Calculated properties

With PBEsol+D3, we obtain for a nanosheet of InS (space group C2/m, #12) (3 layers thick) a cleavage energy Ecl of 0.74 J/m^2.
Calculations on the (110) surface of AlSb (space group F-43m) (15.4 Å film) with HSE06@PBE yield a calculated Eg (direct) of 1.871 eV. Experiment gives bulk AlSb (F-43m) a smallest direct gap of 2.22 eV.